DFT-r2SCAN predicts that Cu₃GdBa₂O₆ (P4/mmm, no. 123) has a formation energy of -2.11 eV/atom.

DFT-PBE predicts that Cs2NaInSb2 (Ibam) has a formation energy of -0.49 eV/atom.

r²SCAN+rVV10 predicts that zirconium dibromide (Pmn2₁, no. 31) has a formation energy of -1.50 eV/atom. In experiments on ZrBr2 (phase not stated), the formation enthalpy is -404.6 kJ/mol.

DFT-PBE gives Cs2Te (Fm-3m) a formation energy of -1.04 eV/atom. Experiment gives Cs2Te (Pnma) a formation enthalpy of -363 kJ/mol (at 298.15 K, by solution calorimetry).